Q: What does r2SCAN+U shifted to the HSE06 gap give for Ni₂NaAtO₆ in R3?
A: The refractive index at 589 nm (across c) is 2.80 and the refractive index at 589 nm (along c) is 2.61.

Task: estimate the r2SCAN+U result for V₃O₇ in I4/mmm.
Answer: states at the Fermi level per eV per atom of its element (V 3d) 0.17 and states at the Fermi level per eV per atom of its element (O 2p) 0.022

Q: What does r²SCAN give for Cu₄Y₄K₂Se₉ in C2/m?
A: The shear modulus is 29.8 GPa, the Young's modulus is 74.7 GPa, the Poisson ratio is 0.25, the density is 5.11 g/cm³, the hydrostatic bulk modulus is 49.8 GPa and the universal anisotropy index is 0.23.

Q: What does r²SCAN give for YbPtIn4 in Cmcm?
A: The volume is 23 Å³/atom.
Experiment gives it a volume of 23.04 Å³/atom (diffraction).

Task: estimate the r²SCAN result for Zn₁₁IrHf in C2/m.
Answer: permittivity at 633 nm (ε1) -3.8 and permittivity at 633 nm (ε2) 20

Task: estimate the r2SCAN+rVV10 result for C₁₀H₈I₂N₂Pd in C2/c.
Answer: electron mass (at 7° from the normal to the bc plane) 1.3 m_e, electron mass (along b) 9.9 m_e and electron mass (at 7° from c) 18 m_e

Q: What does r²SCAN give for PtRuCoTa in Pmmm?
A: The shear modulus is 137 GPa, the Young's modulus is 349 GPa, the Poisson ratio is 0.27, the density is 15.7 g/cm³, the hydrostatic bulk modulus is 254 GPa and the universal anisotropy index is 0.67.

Q: What does r2SCAN+U give for CrMn₃LiO₈ in R3m?
A: The effective density of valence states at 300 K is 3.8e+20 per cm³, the distance to the next valence band of its spin is 0.04 eV and the distance to the valence top of the other spin is 1.28 eV.

Q: What does r²SCAN give for Pd₄ScSr₂Sb₃ in P-4m2?
A: The interband ε2 (0.5 eV) is 38, the interband ε2 (0.75 eV) is 27, the interband ε2 (1 eV) is 26, the interband ε2 (1.25 eV) is 17, the interband ε2 (1.5 eV) is 15 and the interband ε2 (2 eV) is 10.

Task: estimate the r2SCAN+rVV10 result for C30H36Br2N2O4 in P-1.
Answer: hole mass (at 3° from a) 1.4 m_e and hole mass (at 2° from b) 11 m_e

Q: What does r2SCAN+rVV10 give for C₁₃H₁₃NO₂ in P-1?
A: The formation energy is -0.2 eV/atom.

Task: estimate the r²SCAN result for ZnCa₂Si in P2₁/m.
Answer: absorption of a small sphere in water (400 to 700 nm) 21 μm²/μm³ and absorption of a small sphere in water (700 to 1350 nm) 3.5 μm²/μm³

Q: What does r²SCAN give for Cr₈MgCu₃Se₁₆ in R3m?
A: The net magnetic moment is 0.8 μB/atom.

Q: What does r²SCAN give for Yb2S3 in Pnma?
A: The nearest neighbours (Yb–S) is 2.71 Å.

Q: What does r2SCAN + SOC give for K₃SbTe₃ in P2₁3?
A: The valence spin splitting is 18 meV, the conduction spin splitting is 2 meV and the conduction spin splitting coefficient α is 0.06 eV Å.

Q: What does r²SCAN give for Bi₂GaHf₆ in P-62m?
A: The volume is 22 Å³/atom.

Q: What does r²SCAN give for Rh₂FeCr in I-4m2?
A: The plasma frequency is 3.84 eV, the rms Fermi velocity is 2.86 ×10⁵ m/s, the resistivity times mean free path is 11.1 ×10⁻¹⁶ Ω m², the lowest plasma frequency is 3.40 eV, the highest plasma frequency is 4.60 eV and the resistivity times mean free path along best axis is 8.79 ×10⁻¹⁶ Ω m².

Task: estimate the r²SCAN result for Na2NdHoO4 in I-4m2.
Answer: electron density of states mass 0.41 m_e, effective density of conduction states at 300 K 6.5e+18 per cm³, distance to the next conduction band 0.20 eV, hole mass 1.0 m_e, hole density of states mass 5.1 m_e and effective density of valence states at 300 K 2.9e+20 per cm³

Task: estimate the r2SCAN+rVV10 result for La₂AsICl in P3m1.
Answer: formation energy -2.1 eV/atom

Task: estimate the r²SCAN result for Ir₂LaSi in I4₁/amd.
Answer: states at the Fermi level 0.33 per eV per atom

Q: What does r2SCAN+U give for Zr₂CeF₁₁ in Ibam?
A: The electrons per atom (filled shells, Ce 5d) is 0.8, the band centre from the valence band top (filled shells, Ce 5d) is -6.41 eV, the electrons per atom (filled shells, Ce 4f) is 1.1, the band centre from the valence band top (filled shells, Ce 4f) is -0.24 eV, the electrons per atom (filled shells, Zr 4d) is 1.4 and the band centre from the valence band top (filled shells, Zr 4d) is -6.97 eV.

Task: estimate the r²SCAN result for TaMo4Si3 in I4/mcm.
Answer: mean Bader basin volume (Ta) 13.8 Å³, mean Bader basin volume (Mo) 14.9 Å³ and mean Bader basin volume (Si) 14.3 Å³

Q: What does r²SCAN give for Au₂AgRhBa₈ in P2/m?
A: The plasma frequency is 1.95 eV, the rms Fermi velocity is 3.33 ×10⁵ m/s, the resistivity times mean free path is 45.2 ×10⁻¹⁶ Ω m², the lowest plasma frequency is 1.90 eV, the highest plasma frequency is 2.02 eV and the resistivity times mean free path along best axis is 42.1 ×10⁻¹⁶ Ω m².

Task: estimate the r²SCAN result for Ga₂Zn in I4/mmm.
Answer: permittivity at 633 nm (ε1) -57 and permittivity at 633 nm (ε2) 19